Computed values

DD-PBE0 run on K3NaNb4O12 in Im-3m, #229 finished: theoretical energy band gap = 2.82 eV
HSE06 hybrid DFT run on RbCd4P2Sb in R-3m, on the lattice of RbCd4P2As finished: theoretical energy band gap = 0.51 eV
DD-RSH-CAM run on Ag3SO4F in P-43m, #215 finished: theoretical energy band gap = 4.51 eV
HSE06 hybrid DFT run on Sn4S3Se in Amm2, at 3 GPa finished: theoretical energy band gap = 0.28 eV [expt.: SnS0.75Se0.25 (alloy, orthorhombic, Pnma): smallest direct gap 1.2 eV (film, UV-Vis transmission)]